monoclinic CuAuPd3 in C2/c, (001) slab, 4.5 Å thick film
functional: MS-PBEl
remark: doubtful: it includes the strain energy of another functional's geometry
surface energy: 1.4 J/m2

monoclinic Ga2InSc2N5 in C2/m, (001) slab, 9.9 Å thick film
functional: PBEsol
calculated VBM–CBM gap: 0.8 eV

monoclinic Hg2SiGeS2 in Pc
functional: PET-OMAD-S (machine-learned potential)
average volume per atom: 21 Å3/atom

monoclinic Tl2LiSbCl6 in C2/m, Sn_Sb, 1 out of 4
functional: r2SCAN
ΔE_sub: -0.1 eV

rhombohedral SnInAu2 in R3m, (11-20) slab, 4.0 Å thick film
functional: PBEsol
average nearest-neighbor distance: 2.724 Å
separation of the film's two opposite outermost atomic planes: 3.169 Å
minimum distance between any two atoms: 2.700 Å

monoclinic SnNbTaO6 in C2
functional: r2SCAN
average volume per atom: 13 Å3/atom

monoclinic Mg5SrTe5Se in Cm
functional: HSE06
average volume per atom: 27 Å3/atom

cubic AlCoMn2 in F-43m, Pd_Co, 1 out of 8
functional: r2SCAN+rVV10
remark: doubtful: the run may have ended in a false, metastable or unconverged electronic or spin state
M_tot per cell: 65 μ_B
largest local spin magnetic moment μ_spin: 3.740 μ_B

Sr2Rh4ZnGa3 in C222, Tl substituting for Ga (4-fold site), 1 in 9
functional: r2SCAN
ΔE_sub: 1.1 eV

trigonal CrMo5W2N8 in P3m1, P_N (site 2 of 8), 12.5% P doping
functional: HSE06
DOS within ~0.4 eV of EF: 0.297 states/eV per atom

orthorhombic Ag2SiS3 in Cmc2_1
functional: HLE17
directionally averaged hole effective mass (harmonic mean): 1.121 m_e

hexagonal MoSi2, Ti_Si, 1 out of 18
functional: HISS
calculated largest gap near EF: 0.356 eV
calculated HOMO-LUMO energy gap ΔEHL: 0.356 eV

AgHg2AlSe4 in I-42m, (100) surface, 15.0 Å film
functional: LDA
ionization energy: 6.1 eV

tetragonal Al2Ni2PtCo in P4mm
functional: PBEsol
DOS within ~0.2 eV of EF: 0.837 states/eV per atom
degree of spin polarisation around EF: -42.20 %
polycrystalline shear modulus in the Voigt-Reuss-Hill approximation: 70.48 GPa
Young's modulus (Voigt–Reuss–Hill average): 189.0 GPa
elastic stiffness constant C11: 245.2 GPa
elastic stiffness constant C12: 158.0 GPa

tetragonal SnAg3 in I4/mmm
functional: PBEsol
DOS within ~0.4 eV of EF: 0.295 states/eV per atom

Li4IrO4 in I4/m, (110) surface, 10.1 Å film
functional: r2SCAN
remark: not the ground state
ionization energy: 4.5 eV

triclinic GaAuTe3 in P-1, (010) slab, 12.8 Å thick film
functional: HISS
calculated smallest valence-to-conduction band gap at the same k-point: 0.513 eV

orthorhombic ordered In0.5Al0.5S in Ima2, (010) slab, 4.5 Å thick film
functional: HISS
ionization energy: 6.1 eV

monoclinic Sn3TiS4Se4 in Pm, S_i^×, supercell of 24 atoms
functional: HSE06+D3(BJ)
calculated largest gap near EF: 0.540 eV
calculated HOMO-LUMO energy gap ΔEHL: 0.540 eV

tetragonal ordered In0.2Al0.8N in I-4, (100) slab, 10.6 Å thick film
functional: MGGAC
calculated smallest valence-to-conduction band gap at the same k-point: 1.589 eV
experiment: In0.2Al0.8N (alloy, P63mc): band gap 4.44 eV (film, in the basal plane, 300 K, spectroscopic ellipsometry)

cubic VK2Br6 in Fm-3m, (111) slab, 5.9 Å thick film
functional: r2SCAN+D3(BJ)-ATM
total magnetic moment per atom: 0.1 μB per atom

NbCu2 in I4/mmm, (101) surface, 10.5 Å film
functional: r2SCAN
surface energy: 2.1 J/m2

tetragonal ordered Cs0.8K0.2Au in P4/mmm
functional: WC
average volume per atom: 34 Å3/atom

CaAl2Te4 in I422
functional: PBEsol
electron effective mass m*: 0.26 m_e

RuIr in P-6m2
functional: GAM
remark: doubtful: it includes the strain energy of another functional's geometry
enthalpy of formation: 0.0 eV/atom

hcp Al in P6_3/mmc
functional: r2SCAN
average volume per atom: 16 Å3/atom
experiment: Al (Fm-3m): volume 16.41 Å³/atom (diffraction)

BaMgAu in P-6m2, La substituting for Ba, 1 in 8
functional: r2SCAN
a: 4.794 Å
lattice constant c: 4.606 Å
doped-site bond distance d_avg, averaged over the 12 nearest neighbours: 3.485 Å
ΔV/V (per-atom volumes): -3.082 %

hexagonal PtLuP in P-6m2
functional: r2SCAN
DOS within ~0.2 eV of EF: 0.329 states/eV per atom
Fermi velocity averaged over the Fermi surface: 6.369 10⁵ m/s

tetragonal ZnBeS2 in I-42d
functional: DD-r2SCANH
calculated largest gap near EF: 4.623 eV
calculated HOMO-LUMO energy gap ΔEHL: 4.623 eV

rhombohedral In2LaKCl6 in R3, H_i^×, supercell of 30 atoms
functional: r2SCAN
calculated largest gap near EF: 1.935 eV
calculated HOMO-LUMO energy gap ΔEHL: 1.085 eV

orthorhombic Rh2MgSi in Cmcm, (001) slab, 17.5 Å thick film
functional: PBEsol
DOS within ~0.2 eV of EF: 0.475 states/eV per atom

orthorhombic Hg3MgSTe3 in Amm2
functional: PBEsol+D3
calculated VBM–CBM gap: 0.0 eV